crystal	space group	case	functional	result	measured
KMgCl3 (potassium magnesium chloride)	Pm-3m	-	SCAN	calculated smallest valence-to-conduction band gap at the same k-point 5.810 eV	-
periclase (MgO)	-	-	DFT (PBE)	calculated smallest valence-to-conduction band gap at the same k-point 4.749 eV	band gap 7.8 eV
2H-Si0.5Ge0.5	-	biaxial ε∥ = -0.8%, (0001) plane	GLLB-SC	calculated bandgap 0.8 eV	Si0.5Ge0.5 (alloy, amorphous): optical gap 1.45 eV (film, hydrogenated a-Si,Ge:H, about 50 at.% Ge, glow discharge, Tauc plot)
GeSi3	Fmm2	-	DFT (PBEsol)	volume per atom 22 Å3/atom	-
Lu	P63/mmc	+1% uniaxial strain along [0001]	PET-OMAD-S (machine-learned potential)	lowest zone-center optical phonon frequency (negative if imaginary) 64.30 cm^-1	-
alpha′-Ag3In	Pm-3m	-	DFT (PBE)	average electron speed at the Fermi level 12.23 10⁵ m/s	-
AlB2-type NbB2	-	under an applied pressure of 8 GPa	PET-OMAD-S (machine-learned potential)	Hill shear modulus 209.9 GPa; Young's modulus (Voigt–Reuss–Hill average) 496.6 GPa; c11 570.4 GPa; c12 119.1 GPa; c13 154.0 GPa; c33 381.0 GPa	NbB2 (P6/mmm) at ambient pressure: Young's modulus 637.43 GPa (293 K)
Ti3Ta3Al2	R32	-	EAM (force field)	volume per atom 18 Å3/atom	-